DFT results

## C9H12O3 (P-1, No. 2)
r2SCAN+rVV10 results
formation energy per atom: -0.34 eV/atom

## Ba3SrCa3 (P6/mmm, No. 191)
r²SCAN results
formation energy per atom: 0.01 eV/atom

## CsK3Se2 (Pmc21)
r2SCAN+rVV10 results
formation energy per atom: -1.30 eV/atom

## PSeBr (P21/c, No. 14)
r2SCAN+rVV10 results
formation energy per atom: -0.20 eV/atom

## La3Fe4Al2 (C2/m, No. 12)
r²SCAN results
formation energy per atom: -0.02 eV/atom

## Cr2C (dichromium carbide) (P-31m, No. 162)
r²SCAN results
formation energy per atom: 0.02 eV/atom

## CrIrF6 (R-3, No. 148)
r2SCAN+U results
formation energy per atom: -2.29 eV/atom

## Sc2PtGa (P21/m, No. 11)
r²SCAN results
formation energy per atom: -1.04 eV/atom

## Y3NiAl (Pnma, No. 62)
r²SCAN results
formation energy per atom: -0.30 eV/atom

## CsPd2Hg (R-3m, No. 166)
r²SCAN results
formation energy per atom: -0.21 eV/atom

## gamma-iron(III) oxide-hydroxide (Cmc21, No. 36)
r2SCAN+U+rVV10 results
formation energy per atom: -1.46 eV/atom
lab value: formation enthalpy -549.6 kJ/mol (at 298 K, by acid-solution calorimetry)

## NaLi2Sb (Fm-3m)
r²SCAN results
formation energy per atom: -0.70 eV/atom

## YNi2Ga (Pmma)
r²SCAN results
formation energy per atom: -0.55 eV/atom

## Rb2HfSi2O7 (P21/m, No. 11)
r²SCAN results
formation energy per atom: -3.06 eV/atom

## ZrNbNi (P21/m, No. 11)
r²SCAN results
formation energy per atom: -0.22 eV/atom

## Sr2Pd6Si (R-3m, No. 166)
r²SCAN results
formation energy per atom: -0.71 eV/atom

## VF4 (Cmmm)
r2SCAN+U+rVV10 results
formation energy per atom: -2.93 eV/atom
lab value: VF4 (P21/c): formation enthalpy -335.4 kcal/mol (298 K)

## Y2Pt3AuAl4 (P-4m2, No. 115)
r²SCAN results
formation energy per atom: -1.09 eV/atom

## Zr4Ga5Al (P4/m)
r²SCAN results
formation energy per atom: -0.59 eV/atom

## Y8ZnTe4S3 (R-3m, No. 166)
r2SCAN+rVV10 results
formation energy per atom: -1.70 eV/atom

## CuMnIrO6 (P-1, No. 2)
r2SCAN+U results
formation energy per atom: -1.09 eV/atom

## Hf2ZrCu6 (P6/mmm)
r²SCAN results
formation energy per atom: -0.14 eV/atom

## Sc2ZnGa2 (P4/mbm)
r²SCAN results
formation energy per atom: -0.60 eV/atom

## AcInSe3 (C2/m, No. 12)
r2SCAN+rVV10 results
formation energy per atom: -1.49 eV/atom

## Ca3Ir4Sn4 (I-43m, No. 217)
r²SCAN results
formation energy per atom: -0.56 eV/atom

## Sr2Au6AlSi (R-3m)
r²SCAN results
formation energy per atom: -0.57 eV/atom

## MgC2O4·2H2O (Fddd, No. 70)
r2SCAN+rVV10 results
formation energy per atom: -1.48 eV/atom

## K2AgPu3O12 (R-3m)
r2SCAN+U results
formation energy per atom: -2.08 eV/atom

## C28H28CoN2O6 (P-1, No. 2)
r2SCAN+rVV10 results
formation energy per atom: -0.22 eV/atom

## Mg3PtZn (Pmmn)
r²SCAN results
formation energy per atom: -0.46 eV/atom

## ScCuAl (P-62m, No. 189)
r²SCAN results
formation energy per atom: -0.49 eV/atom

## cubic caesium cadmium bromide
r2SCAN+rVV10 results
formation energy per atom: -1.48 eV/atom
lab value: CsCdBr3 (P63/mmc): formation enthalpy -743 kJ/mol (powder, 298.1 K, solution calorimetry)